Computed values

At the HSE06 level, In2S3 in I41/amd shows a mean atomic volume of 24.0 A^3/atom. In the lab, it shows a volume of 23.49 Å³/atom (293 K, diffraction).
At the r²SCAN level, GdAl4 in Imma shows a theoretical density of 4.63 g/cm³, an energy above the lowest-energy combination of other phases of 11 meV/atom, a cohesive energy per atom of 4.03 eV per atom and a density of states at the Fermi energy of 0.23 per eV per atom. In the lab, GdAl4 (phase not stated) shows a density of 4.568 g/cm³ (X-ray density).
According to r2SCAN+rVV10, Ba3BiAs4 in Immm has a total magnetic moment per atom of 0.00 μB per atom.
At the r²SCAN level, the Ba9In4 (310) surface in I4/m shows a surface energy of 0.42 J/m2.
At the r²SCAN level, La2N2S in C2/c shows a mean atomic volume of 19.1 A^3/atom.
According to r²SCAN, the (110) surface of VCoSb in F-43m has a workfunction of 4.43 eV.
According to BEEF-vdW, on RPBE's structures, the Zr2Be2Zn (001) surface in P4/mbm (slab: large) has a H adsorption energy (BEEF-vdW) of -1.17 eV.
At the r²SCAN level, AuPSe in Pnma shows a mean atomic volume of 22.2 A^3/atom.
According to r²SCAN, the (0001) surface of Zr2SnC MAX phase in P63/mmc has an E_ads of CO (r2SCAN) of -3.245 eV.
According to r²SCAN, MnFe8 in I4/mmm has a mean formation energy of a set of vacancies of 1.74 eV.
According to HSE06, Ca3Ga2O6 in P21/c has a calculated Eg^dir of 4.79 eV.
According to r2SCAN+rVV10, a neutral hafnium vacancy (V_Hf) in Cu2HfSe3 in C2/m (Hf-rich conditions) has a ΔEf of 5.53 eV.
According to r2SCAN+rVV10, CrB-type VB in Cmcm has a shear modulus G of 251 GPa and a Young's modulus of 584 GPa.
According to derived from HSE06, and from the study of doping limits (r2SCAN, against HSE06's band edges), rhombohedral Al4C3 in R-3m has a width of the Fermi-level window between the doping limits of 2.47 eV.
At the r2SCAN+rVV10 level, the (0001) surface of NiV2S4 in P-3m1 shows a surface energy of 0.22 J/m2.
At the r²SCAN level, the (10-11) surface of SrCd2As2 in P-3m1 shows an ionization potential of 3.94 eV.
At the r²SCAN level, Zn3O(SO4)2 in P21/m shows a heat of formation of -1.57 eV per atom. Experimentally, Zn3O(SO4)2 (phase not stated) has a formation enthalpy of -2320.4 kJ/mol (298 K).
According to r2SCAN+rVV10, the (0001) surface of MnAs2Se4 in R-3m has an ionization potential of 5.08 eV.
At the HSE06 level, CuCSO3F3 in R-3 shows a calculated band gap Eg of 4.17 eV.
At the r2SCAN+rVV10 level, the Hg4BeSe5 (210) surface in I-4 shows a semi-local DFT ionization potential (IP) of 5.57 eV and a semilocal EA of 5.37 eV.
According to HSE06, SrCa3O4 in R-3m has a total magnetic moment per atom of 0.00 μB per atom.
According to r2SCAN+rVV10, Sr8MgMn15Sb16 in Cm has a theoretical density of 5.19 g/cm³, an energy above the lowest-energy combination of other phases of 3 meV/atom and a cohesive energy per atom of 3.53 eV per atom.
At the r2SCAN+rVV10 level, KNaS3 in Cmc21 shows a total magnetic moment per atom of 0.00 μB per atom.
According to r²SCAN, zinc in an interstitial position (Zn_i) in ilmenite-type LiNbO3 has a M_tot(host cell + one Zn atom) − M_tot(host cell) of 2 μB.